DFT-PBEsol predicts that the V-Cr compound V4Cr5 (No. 12) has a volume per atom of 11.8 Å3/atom.
CHGNet 0.3.0 (machine-learned potential) gives titanium niobium nitride (Ti2Nb3N5) (No. 12) a volume per atom of 10.5 Å3/atom.
MACE-MPA-0 (machine-learned potential) predicts that B2 GdAl (Pm-3m) has a volume per atom of 24.3 Å3/atom.
DFT-r2SCAN gives CaAgTeF (No. 129) a volume per atom of 20.9 Å3/atom.
r2SCAN+rVV10 gives the Zr-Sc-Ir-Co compound Zr2ScIr6Co3 (No. 12) a volume per atom of 14.8 Å3/atom.
When HoVO4 (I41/amd) is measured, the volume is 12.98 Å³/atom (diffraction). DFT-PBEsol predicts that holmium orthovanadate (No. 88) has a volume per atom of 11.6 Å3/atom.
DFT-HSE06 predicts that silver gold gallium antimonide (Ag2Au6Ga2Sb) (No. 8) has a volume per atom of 18.1 Å3/atom.
DFT-PBEsol gives perovskite calcium hafnium sulfide a volume per atom of 21.2 Å3/atom.
PET-OMat-S (machine-learned potential) gives K6AsBi (No. 187) a volume per atom of 42.9 Å3/atom.
DFT-PBEsol gives the Nb-Mo-Ru compound Nb3Mo2Ru (No. 65) a volume per atom of 16.0 Å3/atom.
DFT-r2SCAN gives ScMnFeCoC (No. 47) (remark: doubtful) a volume per atom of 11.6 Å3/atom.
DFT-r2SCAN gives the Ca-Mg-Co-Rh compound Ca4Mg2Co3Rh (No. 5) a volume per atom of 21.4 Å3/atom.
PET-OMat-S (machine-learned potential) predicts that zirconium niobium nitride (ZrNb2N) (No. 129) has a volume per atom of 15.6 Å3/atom.
DFT-HSE06 gives cadmium mercury zinc sulfide (CdHg2ZnS4) (No. 121) a volume per atom of 24.2 Å3/atom.
DFT-HSE06 gives magnesium cadmium telluride (MgCdTe2) (No. 8) a volume per atom of 34.5 Å3/atom.
MEAM (force field) predicts that FeCoNi (P4/mmm) has a volume per atom of 11.3 Å3/atom.
DFT-PBEsol predicts that Sc2Se2Te (No. 71) has a volume per atom of 25.8 Å3/atom.
DFT-r2SCAN predicts that the Nb-Pd compound NbPd7 (No. 69) has a volume per atom of 15.1 Å3/atom.
DFT-r2SCAN gives cubic pyrochlore scandium pyrogermanate a volume per atom of 10.1 Å3/atom.
PBEsol+D3(BJ) predicts that CsRbCuAuCl6 (No. 119) has a volume per atom of 24.7 Å3/atom.
DFT-PBEsol predicts that Ca2ScCuO6 (Fm-3m) has a volume per atom of 11.3 Å3/atom.
HSEsol+SOC gives CaIrZn2 (Cmcm) a volume per atom of 19.0 Å3/atom.
DFT-PBEsol predicts that NiSn4 (Ccce) has a volume per atom of 22.2 Å3/atom.
rev-vdW-DF2 predicts that indium telluride (In3Te4) (No. 12) has a volume per atom of 31.1 Å3/atom.
DFT-r2SCAN gives Ga2SSeTe (No. 8) a volume per atom of 26.7 Å3/atom.
EAM (force field) gives the Ta-Pt compound Ta4Pt (No. 2) a volume per atom of 17.8 Å3/atom.
DFT-HSE06 gives Na4MgSiGeSe6 (No. 1) a volume per atom of 24.1 Å3/atom.
DFT-r2SCAN gives Mg2CdS3 (Fdd2) a volume per atom of 23.5 Å3/atom.
DFT-r2SCAN predicts that Li3ClI2 (No. 44) has a volume per atom of 28.3 Å3/atom.
HSEsol gives the Rh-Mg-In-Ga compound Rh6Mg4InGa (No. 139) a volume per atom of 14.4 Å3/atom.
DFT-PBEsol gives platinum palladium germanide (Pt4Pd5Ge4) (No. 87) a volume per atom of 14.9 Å3/atom.
DFT-r2SCAN predicts that Nb2WRuO8 (Cmmm) has a volume per atom of 11.3 Å3/atom.